At the DFT (LDA) level, CdI2-type GeI2 shows a calculated band gap of 1.74 eV. In the lab, it shows a band gap of 2.59 eV (optical measurement).

According to DFT-r2SCAN, RhTeS2 (space group C2/m) (+1.6% biaxial strain in the (001) plane) (remark: without LO-TO splitting) has a maximum zone-center phonon frequency (no LO-TO splitting) of 355 cm^-1.

At the PET-OMAD-S (machine-learned potential) level, the La-Zn compound LaZn (space group Pm-3m) (on the lattice of LuZn) (remark: without LO-TO splitting) shows a maximum zone-center phonon frequency (no LO-TO splitting) of 175 cm^-1.

According to DFT-PBEsol, the Ba-Sr-Ag compound Ba2Sr2Ag (space group P4/mmm) (remark: without LO-TO splitting) has a maximum zone-center phonon frequency (no LO-TO splitting) of 136 cm^-1.

At the DFT-PBEsol level, cadmium mercury selenide (Cd3HgSe4) (space group R3m) shows a calculated band gap of 0.00 eV.

At the MACE-MPA-0 (machine-learned potential) level, magnesium aluminum titanium oxide (MgAl2TiO6) (space group R3) (-3.6% uniaxial strain along [0001], other dimensions held) shows a lowest Γ-point phonon frequency excluding acoustic modes (imaginary reported as negative) of 243.4 cm^-1.

At the DFT-r2SCAN level, InSiP (space group R3m) shows a formation energy per atom of -0.18 eV atom⁻¹.

According to RPA@r2SCAN, the Ta-Au compound TaAu (space group Cmcm) has a formation energy per atom of 0.00 eV atom⁻¹.